DFT results

At the r2SCAN level, Hf2ZrSiO8 [P2] (on the lattice of Hf2ZrTiO8) (remark: doubtful) shows a hole mass (harmonic mean over directions) of 3.736 m_e.

At the PBEsol level, lithium arsenide (Li3As) [P6_3/mmc] shows a shear modulus (Hill average) of 32.21 GPa, a Young's modulus (Hill average) of 74.68 GPa, an elastic constant C11 of 95.30 GPa, an elastic constant C12 of 20.80 GPa and an elastic constant C13 of 2.03 GPa.

When NbAs (I41md) is measured, the highest zone-centre phonon is 268 cm⁻¹ (at room temperature, by Raman spectroscopy, on a single crystal). At the PBEsol level, niobium arsenide (NbAs) [I4_1md] (+1.5% uniaxial strain along [100]) (remark: without LO-TO splitting) shows a highest zone-center phonon frequency of 270 cm-1.

Measurements on unstrained SiC (P63mc) find a volume of 10.34 Å³/atom (diffraction). At the PBEsol level, 2H-silicon carbide [P6_3mc] (-0.8% biaxial strain in the (10-10) plane) shows a volume of 10.3 Å³/atom.

In experiments on BaTiO3 (P4mm) at ambient pressure, a = 3.996, c = 4.029 Å (powder XRD) and the density is 6.017 g/cm³. At the PBEsol level, tetragonal BaTiO3 [P4mm] (at 8 GPa) shows a lattice constant a of 3.917 Å, a lattice constant c of 3.924 Å, a density of 6.431 g/cm³, a mean distance to the nearest neighbour of 2.097 Å, a shortest distance from Ba to its first shell of neighbours of 2.755 Å and a longest distance from Ba to its first shell of neighbours of 2.790 Å.

At the PET-OMat-S (machine-learned potential) level, Ta4Al3Ru [Im-3m] (on the lattice of Sc4Al3Ru) shows an elastic constant C11 of 13.13 GPa, an elastic constant C12 of 163.2 GPa and an elastic constant C44 of 4.16 GPa.

According to PBEsol, L12 Pt3Ga [Pm-3m] (remark: without LO-TO splitting) has a highest zone-center phonon frequency of 198 cm-1.

According to MACE-MPA-0+D3(BJ) (machine-learned potential), MgZnSn2O6 [R3] has an elastic constant C44 of 51.56 GPa, a Poisson's ratio (Hill average) of 0.323, a longitudinal speed of sound in a polycrystal of 6.333 km/s, a transverse speed of sound in a polycrystal of 3.241 km/s and an elastic Debye temperature of 478.2 K.